Formula	Space group	Case	measured	Method	Remark	Result
SnZnAu2Te4	I-4, #82	-	-	hybrid DFT (HSE06)	-	volume 31.4 Å³/atom
GaAl2BN4	I-4	-	-	hybrid DFT (HSE06)	-	computed smallest direct gap 4.365 eV
rock-salt tantalum monocarbide	-	-	volume = 11.04 Å³/atom (diffraction)	PET-OMat-S (machine-learned potential)	-	volume 11.2 Å³/atom
Sn2SSeTe2	R3m, #160	-	-	HLE17	-	density of states within about 0.2 eV of the Fermi level 0.717 states/eV per atom
RhTiAs	F-43m, #216	-	-	DD-PBE0	-	computed band gap 1.18 eV
MoW2TiSi8	Pmmm, #47	-	-	DFT (LDA)	-	density of states within about 0.4 eV of the Fermi level 0.253 states/eV per atom
CdZnSe2	P4/mmm, #123	-	-	hybrid DFT (HSE06)	without LO-TO splitting	top optical phonon 173 cm-1
GaIn4N3As2	R3m, #160	-	-	DFT (r2SCAN)	-	density 6.225 g/cm³; mean distance to the nearest neighbour 2.240 Å; lattice constant a 3.726 Å; lattice constant c 47.99 Å; mean distance from the N site to its 4 nearest neighbours 2.213 Å
AlCoIrTi	F-43m, #216	4 GPa	-	PBEsol+DMFT	-	computed band gap 0.00 eV
HgB2C8N8	P-3m1, #164	-	-	HSE06+D3(BJ)	-	shear modulus (Hill average) 6.21 GPa; Young's modulus (Hill average) 16.60 GPa; elastic constant C11 30.69 GPa; elastic constant C12 17.05 GPa; elastic constant C13 8.35 GPa; elastic constant C33 26.16 GPa
BiSnHf2Sb2	Cm, #8	-	-	BEEF-vdW	-	energy of formation -0.19 eV/atom
NbLa2LiO6	P21/c, #14	(001) in-plane biaxial strain of +1%, no out-of-plane cell relaxation	-	DFT (r2SCAN)	without LO-TO splitting	top optical phonon 706 cm-1
GaCu2Si	P4/mmm, #123	-	-	MS2	doubtful: it includes the strain energy of another functional's geometry	energy of formation 0.13 eV/atom
B6P2AsSb3	P3m1, #156	-	-	DFT (PBEsol)	without LO-TO splitting	top optical phonon 747 cm-1
ZnLi2GeS4	I-42m, #121	-	-	DFT (PBEsol)	doubtful	mean electron mass 0.27 m_e
CsRbK4Te2H2	I4/mmm	-4.5% uniaxial strain along [110], other dimensions held	-	DFT (r2SCAN)	-	mean electronic relative permittivity 3.675; long-wavelength refractive index (mean over directions) 1.917
Hg2Cd4SeTe5	P3m1	-	-	DFT (r2SCAN)	-	lowest optical phonon at the zone centre (negative if imaginary) 15.57 cm⁻¹
Sn2AuCa3	P4/mmm, #123	-	-	SevenNet-l3i5 (machine-learned potential)	-	bulk modulus 43 GPa
In5AlFe4Mn2	I4/mmm, #139	-	-	DFT (r2SCAN)	-	energy of formation 0.17 eV/atom
MgZn2S3	P3m1	-	-	hybrid DFT (HSE06)	-	computed smallest direct gap 3.425 eV
CsNaHgTe2	I-4m2	-	-	TASK	-	hole mass (harmonic mean over directions) 0.460 m_e
In3AuCu2Ni3Pd3	P-1, #2	-	-	SevenNet-0 (machine-learned potential)	doubtful: it relaxed to a cell whose proportions differ from the given one's by over 8%	energy of formation -0.20 eV/atom
SnHfS2Te2	P3m1, #156	-	-	rVV10	-	energy of formation -0.70 eV/atom
TiAg4Te4	I-42m, #121	-	-	PET-OMAD-S+D3(BJ) (machine-learned potential)	-	elastic constant C44 6.15 GPa; Poisson's ratio (Hill average) 0.421; longitudinal speed of sound in a polycrystal 3.162 km/s; transverse speed of sound in a polycrystal 1.168 km/s; elastic Debye temperature 131.6 K